Within GW (G₀W₀@PBE), wurtzite MgSe (P6_3mc) (uniaxial [1-100] strain of -0.75%) is found to have a calculated min. direct gap of 4.167 eV. In experiments on unstrained MgSe (zinc blende, F-43m), the band gap is 4.05 eV (300 K).
MgCdSe2 (Amm2) (+1% equibiaxial strain in (100)) was studied in DD-r²SCANH, where its calculated min. direct gap equals 2.878 eV and its median optical transition energy equals 7.163 eV.
Within rev-vdW-DF2, C7H9NO2S (P1) is found to have a calculated min. direct gap of 4.181 eV.
Within M08-HX, CsKSe (P4/nmm) is found to have a calculated min. direct gap of 4.404 eV and a median optical transition energy of 7.939 eV.
Within B3PW91, Sn4Se3SC4N4F4 (Pm) is found to have a calculated min. direct gap of 4.006 eV.
Within DD-RSH-CAM, AlNbO4 (Cmcm) (on the lattice of AlVO4) is found to have a calculated min. direct gap of 6.555 eV.
Ga4TiO8 (C2/m) (under +4.5% shear between [001] and [010]) was studied in GLLB-SC, where its calculated min. direct gap equals 4.767 eV.
Within HSE03, Ba2Sr4N3H3 (C2/m) (biaxially strained by +1.5% in the (010) plane, cell otherwise fixed) is found to have a calculated min. direct gap of 2.413 eV, an energy difference ΔE with respect to the unstrained lattice of 2.455 meV per atom and an average in-plane normal stress (+ tensile, − compressive) of 1.228 GPa.
Within r2SCAN, C6H16Al2Cl4N2 (P-1) (uniaxial [010] strain of +1%) is found to have a calculated min. direct gap of 6.323 eV.
Within LDA, AlGa3N4 (Amm2) (at the lattice parameters of AlIn3N4) is found to have a calculated min. direct gap of 0.846 eV. Measurements on AlGa3N4 (alloy, P63mc) find a band gap of 3.95 eV (film, 106 nm, 300 K, spectroscopic ellipsometry).
PdN2F14 (I4/m) (+4.5% biaxial strain in the (001) plane) was studied in DD-RSH-CAM, where its calculated min. direct gap equals 9.671 eV.
Within HLE17, α-NbO2 (I4_1/a) (external pressure of 6 GPa) is found to have a calculated min. direct gap of 0.759 eV.
Cs3TaSeTe3 (R3m) was studied in r2SCAN, where its calculated min. direct gap equals 1.971 eV.
Within GW (G₀W₀@HSE06), Na2BiSbO4 (C2) is found to have a calculated min. direct gap of 2.590 eV.
Within vdW-DF-cx, LiNCO (R3m) is found to have a calculated min. direct gap of 4.920 eV.
delta-GaSe (under +3.6% shear between [11-20] and [0001]) was studied in HSE06+D3, where its calculated min. direct gap equals 1.910 eV, its energy difference ΔE with respect to the unstrained lattice equals 0.097 meV per atom and its τ equals 0.189 GPa. Measurements on GaSe (P63mc) find a band gap of 3.0 eV (film, 2 layers, 77 K, scanning tunnelling spectroscopy).
GeH3BrClF (Pnma) was studied in HISS, where its calculated min. direct gap equals 4.713 eV and its hole effective mass mh* harmonically averaged over directions equals 2.565 m₀.
Zn3SnHg2S6 (P1) (under uniaxial strain of -3.6% in the [100] direction, other dimensions fixed) was studied in PBEsol, where its calculated min. direct gap equals 1.138 eV.
TiSnPtS6 (P3m1) was studied in LAK, where its calculated min. direct gap equals 0.777 eV.
Kr (R-3m) was studied in DD-r²SCANH, where its calculated min. direct gap equals 12.09 eV and its median optical transition energy equals 17.75 eV. In experiments on Kr (solid, Fm-3m), the band gap is 11.6 eV (single crystal).
IF5 (Cmc2_1) (external pressure of 2 GPa) was studied in LDA, where its calculated min. direct gap equals 4.625 eV.
BaAsP2 (P-1) was studied in evGW0@PBEsol, where its calculated min. direct gap equals 1.430 eV.
Ag7Zr6F31 (R-3) was studied in r2SCAN, where its calculated min. direct gap equals 3.308 eV.
Sr3N2 (R-3c) was studied in HSE06, where its calculated min. direct gap equals 1.175 eV.